PBEsol run on cubic GaN, [111] axis strained uniaxially by -1.5% finished: calculated lowest direct band-gap energy E_dir = 1.689 eV [experiment: unstrained GaN (cubic, F-43m): band gap 3.3 eV]
PBE0 run on MnBa₂TeO₆ in No. 225, under biaxial strain of +0.75% in the (001) plane (remark: not the ground state) finished: cell volume per atom = 14.0 A^3/atom [experiment: unstrained MnBa2TeO6 (Fm-3m): volume 13.91 Å³/atom (diffraction)]